First-principles data

Q: What does HSE03 give for the (100) surface plane of Ru3Nb (space group I4/mmm, tetragonal) (7.7 Å film)?
A: The DOS near EF (about ±0.2 eV) is 0.851 states/eV per atom.

Q: What does vdW-DF-cx give for the (110) surface of Ba2PN3 (space group Cmcm) (16.4 Å film)?
A: The electron affinity is 1.87 eV.

Q: What does r²SCAN give for the (110) surface of Co2ZnSi (space group P4/mmm) (7.6 Å film)?
A: The DOS near EF (about ±0.2 eV) is 0.756 states/eV per atom.

Task: estimate the HSE06 result for the (110) surface of V3Mo (space group Fm-3m) (4.2 Å film).
Answer: theoretical E_gap 0.00 eV

Task: estimate the PBEsol result for the (111) surface plane of IrMn3 (space group Pm-3m, cubic) (6.2 Å film) (remark: doubtful).
Answer: E_surf 2.70 J/m²

Q: What does PBEsol give for Rh4Sc (space group I4/m, tetragonal)?
A: The lowest optical phonon frequency at Γ (imaginary shown as negative) is 145.0 cm^-1.

Task: estimate the MS-B86bl result for As_Sb^{0} (3-fold site) in a sheet of Sb3AsS6 (40-atom cell).
Answer: theoretical largest gap near EF 1.136 eV and theoretical highest occupied to lowest unoccupied eigenvalue gap 1.136 eV

Task: estimate the rVV10 result for plutonium(III) bromide (space group Cmcm, orthorhombic) (remark: doubtful).
Answer: DOS near EF (about ±0.2 eV) 1.395 states/eV per atom and spin polarization P close to the Fermi level 100 %

Task: estimate the HISS result for the (100) surface of RbK4F5 (space group C2/m) (11.0 Å film).
Answer: theoretical minimum direct energy gap 6.508 eV

Task: estimate the SOGGA result for Cd_Sn in Sn4CuNi (space group P4/mmm, tetragonal) (1 in 16) (remark: doubtful: it includes the strain energy of another functional's geometry).
Answer: substitutional energy 0.00 eV

Task: estimate the PBEsol result for the (110) surface plane of AlSc2Y (space group P4mm, tetragonal) (7.0 Å film).
Answer: theoretical E_gap 0.00 eV

Q: What does PBEsol give for V_Mg^{0} in GaPt2Mg (space group P63/mmc, hexagonal) (32-atom cell)?
A: The DOS near EF (about ±0.4 eV) is 0.413 states/eV per atom.

Q: What does HSEsol give for the (10-10) surface plane of D019 GaFe3 (13.2 Å film)?
A: The DOS near EF (about ±0.2 eV) is 0.331 states/eV per atom, the spin polarization P close to the Fermi level is -26.89 % and the maximum site-projected spin moment is 3.038 Bohr magnetons.

Task: estimate the LDA result for Cl_Br in demicheleite-(Br) (bismuth thiobromide) (1 in 8).
Answer: theoretical largest gap near EF 1.674 eV and theoretical highest occupied to lowest unoccupied eigenvalue gap 1.674 eV
Measurements on undoped BiSBr (Pnma) find a band gap of 1.95 eV (experimental value quoted from Springer Materials).

Q: What does HSE06 give for NiCo3Ti2Si3Ge (space group P1, triclinic)?
A: The DOS near EF (about ±0.4 eV) is 0.401 states/eV per atom and the energy relative to the composition-weighted average of Ti2Co3NiSi4 and Ti2Co3NiGe4 in their C222 forms is 1.862 meV/atom.

Q: What does SCAN+rVV10 give for Au4In (space group C2/m)?
A: The DOS near EF (about ±0.4 eV) is 0.284 states/eV per atom.

Task: estimate the LDA result for the (001) surface of HgPb2Br4 (space group C2/m) (21.7 Å film).
Answer: electron affinity 4.89 eV

Task: estimate the r²SCAN+rVV10 result for V_Co^{0} in Ni2CoSb (space group P4/mmm, tetragonal) (32-atom cell, from the pure elements).
Answer: formation energy E_f 0.15 eV

Task: estimate the AM05 result for the (100) surface of Mo6Ag (space group Fmmm) (7.8 Å film).
Answer: DOS near EF (about ±0.2 eV) 0.904 states/eV per atom

Q: What does LDA give for F_i^{0} in CuCaO2 (space group P4/mmm, tetragonal) (32-atom cell)?
A: The DOS near EF (about ±0.4 eV) is 0.296 states/eV per atom.

Task: estimate the evGW@r²SCAN result for S substituting for O (site 1 of 4) in K3V5O14 (space group P31m) (1 in 28).
Answer: theoretical largest gap near EF 4.754 eV and theoretical highest occupied to lowest unoccupied eigenvalue gap 4.754 eV

Task: estimate the r²SCAN+SOC result for the (11-20) surface of Ti2InN (space group R3m) (9.1 Å film) (remark: doubtful: it includes the strain energy of another functional's geometry).
Answer: E_surf 1.86 J/m²

Task: estimate the optPBE-vdW result for the (110) surface plane of NbK3Se2Te2 (space group Fmm2, orthorhombic) (12.1 Å film).
Answer: E_vac − E_VBM 5.31 eV

Q: What does PET-OMAD-S (machine-learned potential) give for Ga3AlHf8S2 (space group P1, triclinic)?
A: The formation enthalpy is -0.77 eV per atom.